Calculated properties

crystal & space group & system & functional & remark & result & lab value \\
\hline
NiPdGe$_{2}$ & Pmc2$_{1}$ & - & PBE & - & N(E) within ~0.2 eV of E$_{F}$ 0.259 states/eV per atom & - \\
VSiC$_{2}$ & P3m1 & (11-20) surface, film 6.2 angstroms in thickness & PET-MAD-S 1.6 (machine-learned potential) & - & E$_{surf}$ 2.40 J m⁻² & - \\
monoclinic AlGaO$_{3}$ & - & (100) surface, film 11.8 angstroms in thickness & HSE06@PBE & - & E$_{vac}$ − E$_{CBM}$ 3.45 eV & - \\
fergusonite LaNbO4 & C2/c & (010) surface, 17.1 Å film & PBEsol & - & E$_{vac}$ − E$_{CBM}$ 3.37 eV & - \\
WC & P6$_{3}$/mmc & (10-10) surface, film 7.6 angstroms in thickness & PBE & - & average nearest-neighbor distance ⟨d$_{NN}$⟩ 2.152 Å; film thickness (nucleus to nucleus) 6.290 Å; minimum interatomic distance 2.111 Å & - \\
SnZrS$_{2}$Se$_{2}$ & Pm & - & PBE+D3(BJ) & - & avg. interlayer spacing 5.920 Å & - \\
Ga2Al2As3P & Fmm2 & - & PBE & - & mixing energy relative to GaAlP$_{2}$ and GaAlAs$_{2}$ in the P-4m2 structure 3.936 meV atom⁻¹ & - \\
Sb6SSe4Te4 & - & sheet & PBEsol+D3(BJ) & doubtful & ionisation energy 5.10 eV & - \\
Al$_{2}$CS & R-3m & (11-20) surface, film 6.4 angstroms in thickness & PBEsol & - & E$_{vac}$ − E$_{CBM}$ 4.30 eV & - \\
B2 NiAl & Pm-3m & - & MACE-MPA-0 (machine-learned potential) & - & cell volume per atom 12.0 Å³/atom & volume = 11.96 Å³/atom (diffraction) \\
GaTa$_{2}$Sc$_{2}$As & F222 & neutral Sc$_{Ga}$, pure-element reservoirs, 36-atom supercell & SevenNet-l3i5 (machine-learned potential) & - & E$_{form}$ 2.35 eV & - \\
ordered Na$_{0.75}$Li$_{0.25}$S & P-6m2 & - & PET-OMAD-S (machine-learned potential) & - & lowest q = 0 optical phonon frequency ν$_{opt}$ (minus sign if imaginary) -41.38 cm^-1 & - \\
ScGe$_{2}$SbTe$_{5}$ & P3m1 & - & LDA & - & ΔH$_{f}$ -0.41 eV per atom & - \\
NbTa$_{2}$C$_{3}$ & Immm & (010) surface, film 4.4 angstroms in thickness & LDA & doubtful & N(E) within ~0.2 eV of E$_{F}$ 0.370 states/eV per atom & - \\
ZrGe$_{2}$SiO$_{8}$ & Pmmm & - & PW91 & - & cell volume per atom 10.4 Å³/atom & - \\
Cr3Si-type AlMo$_{3}$ & - & Ag$_{Al}$, 1 in every 8 substituted & PBE & - & substitution energy E$_{sub}$ 2.52 eV & - \\
ordered Cd$_{0.5}$Zn$_{0.5}$O & P3m1 & - & SevenNet-l3i5 (machine-learned potential) & - & K$_{0}$ 110 GPa & - \\
Hf2Zr2WC5 & R-3m & - & PBE & doubtful: it includes the strain energy of another functional's geometry & ΔH$_{f}$ -0.80 eV per atom & - \\
Li4Zn4As3P & P-43m & - & PBEsol & - & lattice constant a 5.826 Å & - \\
Al$_{2}$Ga$_{3}$As$_{2}$Sb$_{3}$ & Cm & - & PBEsol & without LO-TO splitting & maximum zone-center phonon frequency (no LO-TO splitting) 338 cm^-1 & - \\
BaTeO$_{3}$ & P2$_{1}$/m & (001) surface, film 13.5 angstroms in thickness & PBEsol & - & E$_{vac}$ − E$_{CBM}$ 2.72 eV & - \\
TiS3 & P21/m & sheet, 2 layers & r2SCAN+D3(BJ) & - & energy of cleavage 0.42 J m⁻² & - \\
SnGeSi$_{2}$O$_{8}$ & P1 & - & rigid-ion Morse (force field) & - & θ$_{D}$ from elastic constants 301.1 K & - \\
Cd$_{4}$MgSTe$_{4}$ & Cm & (010) surface, film 4.6 angstroms in thickness & r2SCAN & - & E$_{vac}$ − E$_{CBM}$ 3.28 eV & - \\